Computed values

Compound & Symmetry & Case & Functional & Remark & Result & measured \\
\hline
CdH$_2$ & Fm-3m, no. 225 & (111) slab, thickness t = 14.6 Å & PBE & doubtful: it includes the strain energy of another functional's geometry & surface energy per unit area -0.24 J/m^2 & - \\
Sn$_3$N$_4$ & P31c, no. 159 & C on the N site (C$_\text{N}$) (site 4 of 4), 1 of 16 replaced & SevenNet-0+D3(BJ) (machine-learned potential) & - & substitution energy 2.67 eV & - \\
Mg4Se3S & Pm-3m & Sb substituting for S, 1 in 4 & LDA & doubtful: it includes the strain energy of another functional's geometry & substitution energy 3.87 eV & - \\
Ti$_2$CSn MAX phase & - & neutral Ti vacancy defect (Vac$_\text{Ti}$), relative to the pure elements, supercell of 32 atoms & LDA & doubtful: it includes the strain energy of another functional's geometry & ΔE$_f$ 4.34 eV & - \\
Ge$_2$BiSbTe$_5$ & Cm, no. 8 & - & LDA & doubtful: it includes the strain energy of another functional's geometry & formation energy per atom -0.05 eV/atom & - \\
ordered Ta$_{0.5}$Nb$_{0.5}$C & P-6m2, no. 187 & O on the C site (O$_\text{C}$) (next to 3 Nb and 2 Ta), O doping level: 12.5% & PBE & - & unit-cell parameter a 3.698 Å; unit-cell parameter c 4.442 Å; average distance from the impurity site to the 5 nearest atoms 2.219 Å; relative variation of the volume per atom -0.131 % & - \\
NaBiF4 & R-3m & - & SevenNet-0 (machine-learned potential) & - & cell volume per atom 15.6 Å3/atom & - \\
WMo$_2$S$_6$ & Cm, no. 8 & 2D sheet, thickness 1 layer & HSE06 & - & E$_{vac}$ − E$_{VBM}$ 6.24 eV & - \\
LuNi2B2C & I4/mmm & (100) surface, 6.9 Å film & PBEsol & - & surface energy per unit area 2.57 J/m^2 & - \\
TlAg & Pm-3m, no. 221 & - & PBE+D3(BJ) & doubtful & DOS near E$_F$ (about ±0.4 eV) 0.346 states/eV per atom; ΔH$_{mix}$ from the Im-3m end members Tl and Ag 145.9 meV/atom & - \\
NaHFCl & R3m & (11-20) surface, 6.1 Å film & PBE0@PBE & - & electron affinity (EA) 1.40 eV & - \\
SnPbSeTe & R3m, no. 160 & In on the Sn site (In$_\text{Sn}$), 1 of 7 replaced & rVV10 & - & computed energy gap between occupied and unoccupied states 0.000 eV & - \\
theta-Al$_2$O$_3$ & - & (100) slab, thickness t = 11.5 Å & PBE+D4 & - & electron affinity (EA) 2.49 eV & Al2O3 (amorphous): electron affinity = 3 eV \\
GeSiCSn & R3m, no. 160 & Sb on the Sn site (Sb$_\text{Sn}$), 1 of 7 replaced & r2SCAN & - & DOS near E$_F$ (about ±0.4 eV) 0.127 states/eV per atom & - \\
MnFeNi2 & Pmmm & Ti substituting for Mn, 1 in 8 & PBEsol & - & DOS near E$_F$ (about ±0.4 eV) 0.967 states/eV per atom; electron spin polarization in an energy window around E$_F$ -3.04 %; total spin magnetic moment of the cell 3.453 μB; maximum local spin moment 2.732 μB & - \\
W$_2$MoSi$_6$ & C222, no. 21 & (001) slab, thickness t = 19.8 Å & r2SCAN & - & mean distance to the closest neighbouring atom 2.520 Å; separation of the film's two opposite outermost atomic planes 17.71 Å; shortest nearest-neighbor distance 2.434 Å & - \\
TiSi & Cmmm, no. 65 & (010) slab, thickness t = 4.1 Å & r2SCAN+rVV10 & - & electron work function 3.65 eV & - \\
MgPb$_3$ & P-6m2, no. 187 & (11-20) slab, thickness t = 7.0 Å & PBEsol & doubtful: it includes the strain energy of another functional's geometry & surface energy per unit area 0.41 J/m^2 & - \\
chalcopyrite MgSiN2 & I-42d & (110) surface, 9.8 Å film & PBEsol & - & computed smallest valence-to-conduction band gap at the same k-point 2.748 eV & MgSiN2 (Pna21): smallest direct gap = 6.35 eV (film, optical transmittance) \\
ordered NaTa$_{0.5}$Nb$_{0.5}$O$_3$ & C2, no. 5 & - & r2SCAN & - & unit-cell parameter a 5.163 Å; length of lattice vector b 9.658 Å; unit-cell parameter c 5.514 Å & - \\
ordered WS$_{1.5}$Se$_{0.5}$ & Cm, no. 8 & 2D sheet, 2 monolayers & LDA & doubtful & electron affinity (EA) 4.05 eV & - \\
Cu$_5$NiSn$_2$ & Pmm2, no. 25 & neutral Sn vacancy defect (Vac$_\text{Sn}$) (site 1 of 2), relative to the pure elements, supercell of 32 atoms & r2SCAN+rVV10 & doubtful: it includes the strain energy of another functional's geometry & ΔE$_f$ 2.40 eV & - \\
MgCdZn2O4 & Pm & - & PBEsol & - & unit-cell parameter a 5.322 Å; length of lattice vector b 3.309 Å; unit-cell parameter c 5.804 Å; mass per unit volume 5.385 g/cm³; mean distance to the closest neighbouring atom 1.986 Å; cell angle beta (conventional cell) 90.41 deg & - \\
WSeTe & P-6m2, no. 187 & - & rev-vdW-DF2 & - & unit-cell parameter a 3.415 Å; unit-cell parameter c 13.61 Å & - \\
HfNb2C3 & Immm & - & PBEsol & - & average nearest-neighbor distance around Nb (CN = 6) 2.243 Å & - \\
Cu2Al3 & P-3m1 & - & PBEsol & - & DOS near E$_F$ (about ±0.4 eV) 0.266 states/eV per atom & - \\
alpha-PbO2-type GeO$_2$ & - & (100) slab, thickness t = 8.6 Å & r2SCAN & - & electron affinity (EA) 6.36 eV & - \\
Co$_2$Pd & I4/mmm, no. 139 & - & PBE & - & DOS near E$_F$ (about ±0.4 eV) 1.056 states/eV per atom; electron spin polarization in an energy window around E$_F$ -65.75 %; maximum local spin moment 1.777 μB & - \\
BaSrTiNbO$_6$ & Pmmm, no. 47 & - & PBEsol & - & cell volume per atom 12.7 Å3/atom & - \\
D023 ZrAl$_3$ & I4/mmm, no. 139 & (100) slab, thickness t = 4.0 Å & SevenNet-l3i5 (machine-learned potential) & - & surface energy per unit area 1.52 J/m^2 & - \\
CsAg$_4$Se$_3$ & P4/mmm, no. 123 & Br on the Se site (Br$_\text{Se}$) (4-fold site), 1 of 12 replaced & LDA & - & DOS near E$_F$ (about ±0.4 eV) 0.309 states/eV per atom & - \\
rutile SnO$_2$ & P4$_2$/mnm, no. 136 & (001) slab, thickness t = 8.0 Å & PBE & - & electron affinity (EA) 5.78 eV & SnO2 (P42/mnm): electron affinity = 4.45 eV \\